Simulation summary

Compound  Space group  System  Method  Result  lab value
La<sub>2</sub>AgInS<sub>5</sub>  Cmc2<sub>1</sub>, #36  -  r2SCAN shifted to the HSE06 gap  refractive index extrapolated to infinite wavelength 2.67; high-frequency dielectric constant 7.15; RI at 589 nm 2.90; long-wavelength birefringence 0.036; birefringence Δn at 589 nm 0.041; direct-transition absorption onset at α = 1 × 10⁴ cm⁻¹ 2.54 eV  -
CsCeAuTe3  Cmcm  -  r2SCAN+rVV10  average Bader charge of Cs 0.77 e; average Bader charge of Ce 1.68 e; average Bader charge of Au -0.39 e; average Bader charge of Te -0.69 e  -
BaAu<sub>4</sub>Zn<sub>2</sub>  I4/mmm, #139  -  r²SCAN  interband imaginary permittivity ε″ at 0.5 eV 56; interband imaginary permittivity ε″ at 0.75 eV 33; interband imaginary permittivity ε″ at 1 eV 29; interband imaginary permittivity ε″ at 1.25 eV 30; interband imaginary permittivity ε″ at 1.5 eV 24; interband imaginary permittivity ε″ at 2 eV 25  -
CaGa<sub>4</sub>O<sub>7</sub>  Pmn2<sub>1</sub>, #31  -  HSE  calculated bandgap energy 4.47 eV  -
ScTiSnC  P6<sub>3</sub>mc, #186  -  r²SCAN  density of states at the Fermi level 0.29 per eV per atom  -
KPu<sub>2</sub>O<sub>7</sub>  Pm, #6  -  r2SCAN+U  cell volume per atom 18.5 Å³/atom  -
Ba<sub>5</sub>Te<sub>4</sub>Se  Immm, #71  -  r2SCAN+rVV10  pressure derivative of the band gap -57.8 meV/GPa; calculated dE_g/d ln V 1.94 eV; calculated slope of the minimum direct gap vs. ln(V/V<sub>0</sub>) 1.97 eV; bulk modulus under hydrostatic loading 33.6 GPa  -
Ba<sub>2</sub>Al<sub>6</sub>O<sub>11</sub>  Pnnm, #58  -  r²SCAN  m<sub>h</sub>* along a 11 m₀; c-axis hole effective mass 45 m₀  -
YCuMgSe<sub>3</sub>  P2<sub>1</sub>/m, #11  -  r²SCAN  splitting of the top two valence bands 0.22 eV  -
Rb<sub>2</sub>MnO<sub>3</sub>  Cmcm, #63  -  r2SCAN+U  shortest Mn–O distance 1.76 Å; shortest Rb–O distance 2.83 Å  -
IrZnIn2  P63/mmc  193Ir Mössbauer spectrum  r²SCAN  iridium isomer shift referenced to metallic iridium -0.61 mm/s  -
AlAsO<sub>4</sub>  I4<sub>1</sub>md, #109  -  r2SCAN shifted to the HSE06 gap  refractive index at 589 nm (E ⊥ c) 1.91; n<sub>c</sub>(589 nm) 1.97  AlAsO4 (P3121): refractive index 1.591 (at 589 nm, in the basal plane); AlAsO4 (alloy, P42/mnm): refractive index 1.95 (at 589 nm, along c)
FeNiAl<sub>2</sub>  P4/mmm, #123  -  r²SCAN  density of states at the Fermi level 0.35 per eV per atom  -
Cs2LiNpI6  R-3m  -  r2SCAN+U  magnetisation μ<sub>0M</sub> 0.10 T  -
La<sub>8</sub>CuMn<sub>7</sub>O<sub>24</sub>  P4/mmm, #123  -  r2SCAN+U  net magnetization 0.65 μ_B/atom  -
K<sub>2</sub>Tl<sub>2</sub>PbCl<sub>6</sub>  C2/m, #12  -  r2SCAN+rVV10  electron effective mass m<sub>n</sub>* (density of states) 0.81 m₀; conduction band effective density of states N<sub>c</sub> at 300 K 1.8e+19 cm^-3; energy separation between the two lowest conduction bands 0.67 eV; m<sub>h</sub>* 1.8 m₀; density of states effective mass of holes 5.2 m₀; 300 K effective density of valence-band states N<sub>V</sub> 2.9e+20 cm^-3  -
Y<sub>3</sub>NiRh  P2<sub>1</sub>/m, #11  -  r²SCAN  cell volume per atom 23.0 Å³/atom  -
Ni3ZnGa2  P4/mmm  -  r²SCAN  formation energy -0.34 eV/atom  -
FeCo<sub>2</sub>Rh<sub>9</sub>  P4/mmm, #123  -  r²SCAN  elastic shear modulus 119 GPa; elastic modulus 307 GPa; Poisson ratio (ν) 0.29; density 11.4 g/cm^3; bulk modulus under hydrostatic loading 249 GPa; universal anisotropy index A^U 0.92  -
Ba<sub>2</sub>SiAs<sub>2</sub>  P2<sub>1</sub>/c, #14  -  r2SCAN+rVV10  elastic shear modulus 25.6 GPa; elastic modulus 63.4 GPa; Poisson ratio (ν) 0.24; density 4.91 g/cm^3; bulk modulus under hydrostatic loading 40.2 GPa; universal anisotropy index A^U 0.60  -
MgMn<sub>2</sub>O<sub>4</sub>  Cc, #9  -  r2SCAN+U  second-order elastic constant C<sub>44</sub> 49.7 GPa; second-order elastic constant C<sub>55</sub> 58.1 GPa; second-order elastic constant C<sub>66</sub> 75.9 GPa; second-order elastic constant C<sub>15</sub> 20.7 GPa; second-order elastic constant C<sub>25</sub> -25.9 GPa; second-order elastic constant C<sub>35</sub> 1.4 GPa  -
VCrPt2  Cmmm  -  r²SCAN  magnitude of C<sub>Q</sub>(Cr) 2.57 MHz; max. NQR freq. (Cr) 1.36 MHz  -
CsFe<sub>2</sub>Cl<sub>6</sub>  C2, #5  -  r2SCAN+U+rVV10  shortest Fe–Cl distance 2.17 Å; shortest Cs–Cl distance 3.39 Å  -
Cs<sub>2</sub>Ag<sub>2</sub>CaBr<sub>6</sub>  C2/m, #12  -  r2SCAN with spin–orbit coupling  VB spin splitting 0.00 meV; VB spin-splitting coefficient α 0.00 eV Å; conduction-band spin splitting Δ<sub>c</sub> 0.00 meV; conduction-band spin-splitting coefficient α 0.00 eV Å  -